Computed values

## Al5Co (space group P-3m1, no. 164), (10-10) surface, 9.7 Å thick film
DFT (LDA) results
magnetic moment per atom: 0.0 μ_B/atom

## NiCu3 (space group P-6m2), (11-20) surface, 6.2 Å film
DFT (LDA) results
magnetic moment per atom: 0.0 μ_B/atom

## AlCo4Ti5 (space group P4/mmm, no. 123)
DFT (PBEsol) results
magnetic moment per atom: 0.2 μ_B/atom

## Au2Pt3, (0001)-oriented slab, thickness ≈ 12 Å, indexed as {111} in the underlying cubic cell, Ni substituted for the outermost Pt
DFT (LDA) results
remark: doubtful
magnetic moment per atom: 0.3 μ_B/atom

## EuC2 (europium dicarbide) (space group I4/mmm, no. 139)
DFT (r2SCAN) results
magnetic moment per atom: 2.3 μ_B/atom
observed: EuC2 (C2/c): saturation moment per atom 2.233 μB (ceramic, 2.5 K, vibrating sample magnetometry up to 14 T)

## Ru2Ag3LiO6 (space group C2/m, no. 12)
PBEsol+SOC results
magnetic moment per atom: 0.3 μ_B/atom

## TbTlSe2 (space group R-3m)
PBEsol+U+SOC results
magnetic moment per atom: 1.5 μ_B/atom

## VCo2SiGe (space group Cmcm, no. 63)
DFT (r2SCAN) results
magnetic moment per atom: 0.6 μ_B/atom

## Co3Cu5 (space group R-3m), (11-20) surface, 3.7 Å film
DFT (r2SCAN) results
magnetic moment per atom: 0.7 μ_B/atom

## AlCu4Sc5, (101)-oriented slab, thickness ≈ 13 Å, indexed as {510} in the underlying cubic cell, Au substituted for the outermost Cu
hybrid DFT (HSE06) results
magnetic moment per atom: 0.0 μ_B/atom

## NiZn3O4 (space group Cmmm, no. 65)
OFR2 results
remark: not the ground state
magnetic moment per atom: 0.2 μ_B/atom

## GaCoMn (space group I4mm, no. 107), (110) surface, 8.3 Å thick film
DFT (r2SCAN) results
magnetic moment per atom: 1.7 μ_B/atom